First-principles data

PBEsol run on V3FeCo4 (space group I4/mmm, no. 139), at 5 GPa finished: lattice parameter a = 3.510 Å, c = 13.87 Å, ρ = 8.634 g/cc, average nearest-neighbor distance = 2.443 Å, shortest bond length from Co to its first coordination sphere = 2.433 Å, longest center-to-vertex distance in the Co coordination polyhedron = 2.533 Å
r2SCAN run on Pd5Zn3 (space group Cmmm, no. 65) finished: lattice parameter a = 6.848 Å, b-axis lattice constant = 8.221 Å, c = 4.073 Å, ρ = 10.55 g/cc, average nearest-neighbor distance = 2.620 Å, shortest bond length from Pd to its first coordination sphere = 2.539 Å
r2SCAN run on TiNbC (space group P-3m1, no. 164), P-3m1 order with 25% unlike pairs finished: lattice parameter a = 3.089 Å, c = 19.75 Å, ρ = 6.220 g/cc, average nearest-neighbor distance = 2.162 Å
HSE06 run on In2Al2PAs3 (space group Cmm2, no. 35) finished: lattice parameter a = 8.226 Å, b-axis lattice constant = 8.251 Å, c = 5.840 Å, ρ = 4.519 g/cc, average nearest-neighbor distance = 2.470 Å, shortest bond length from In to its first coordination sphere = 2.561 Å
r2SCAN run on CaNi2As2 (space group P4/nmm, no. 129), -1.5% biaxial strain in the (001) plane finished: lattice parameter a = 4.060 Å, c = 9.681 Å, ρ = 6.396 g/cc, average nearest-neighbor distance = 2.510 Å, shortest bond length from Ni to its first coordination sphere = 2.352 Å, longest center-to-vertex distance in the Ni coordination polyhedron = 2.398 Å
r2SCAN run on Pb3CdSe4 (space group P4/mmm, no. 123) finished: lattice parameter a = 4.309 Å, c = 12.09 Å, ρ = 7.767 g/cc, average nearest-neighbor distance = 2.918 Å, shortest bond length from Cd to its first coordination sphere = 2.823 Å, longest center-to-vertex distance in the Cd coordination polyhedron = 3.047 Å
PBEsol run on full-Heusler MnCo2Si finished: lattice parameter a = 5.560 Å, ρ = 7.764 g/cc, average nearest-neighbor distance = 2.407 Å, shortest bond length from Si to its first coordination sphere = 2.407 Å, longest center-to-vertex distance in the Si coordination polyhedron = 2.407 Å [experiment: a = 5.66 Å (polycrystal, 295 K, X-ray diffraction)]
PBEsol run on PuAl2 (space group Cmmm, no. 65) finished: lattice parameter a = 4.655 Å, b-axis lattice constant = 8.087 Å, c = 2.900 Å, ρ = 9.065 g/cc, average nearest-neighbor distance = 2.754 Å [experiment: PuAl2 (Fd-3m): density 8.089 g/cm³ (X-ray density)]